DFT results

At the BEEF-vdW level, the Sr-Pt-Cu-Zn compound SrPtCuZn in #160 shows a volume of 22.4 Å³/atom.
At the PET-OMat-S (machine-learned potential) level, Mo2RuNi in I4/mmm shows a formation energy of 0.00 eV/atom.
According to rVV10, GeSi8C in #160 has a density of states within about 0.2 eV of the Fermi level of 0.049 states/eV per atom.
In the lab, LaPdBi (F-43m) shows a Young's modulus of 83 GPa (half-Heusler, polycrystal, spark plasma sintered, PEM). At the r²SCAN level, the La-Pd-Bi compound LaPdBi in #216 shows a shear modulus (Hill average) of 34.90 GPa, a Young's modulus (Hill average) of 90.89 GPa, an elastic constant C11 of 134.4 GPa, an elastic constant C12 of 47.66 GPa and an elastic constant C44 of 30.16 GPa.
According to MS-B86bl, MoTaW4 in Cmmm has a theoretical band gap of 0.00 eV.
At the HISS level, AgAuSn4Bi6 in P1 shows a volume of 36.5 Å³/atom.
As measured, unstrained TaS2 (P63/mmc) has a volume of 19.18 Å³/atom (diffraction). According to DFT-LDA, 2H-tantalum disulphide (+3% (0001) biaxial strain) has a volume of 18.6 Å³/atom.
According to r²SCAN, LaInO3 in P63/mmc (-3% uniaxial strain along [11-20], other dimensions held) (remark: without LO-TO splitting) has a highest zone-center phonon frequency of 653 cm-1.
According to AM05, Ba2CaS3 (barium calcium sulfide) in #164 has a theoretical smallest direct gap of 2.422 eV.
At the GGA-PBEsol level, Hf4AuSiC2 in P-6m2 shows a lowest optical phonon at the zone centre (negative if imaginary) of 49.30 cm⁻¹, a resistivity from phonons at 300 K (in the basal plane) of 26.08 μΩ cm, a resistivity from phonons at 300 K (along c) of 91.16 μΩ cm, an electron-phonon coupling constant λ of 0.402 and an electrons' mean free path at 300 K of 5.698 nm.
At the AM05 level, beta1-trinickel silicide shows a density of states within about 0.2 eV of the Fermi level of 0.550 states/eV per atom and a mean Fermi velocity of 1.495 10⁵ m/s.
At the DFT-LDA level, the Ti-Pd-In compound TiPdIn in #63 (cell parameters taken from HfPdIn) shows a density of states within about 0.2 eV of the Fermi level of 1.025 states/eV per atom and a largest spin moment on one atom of 0.000 μB.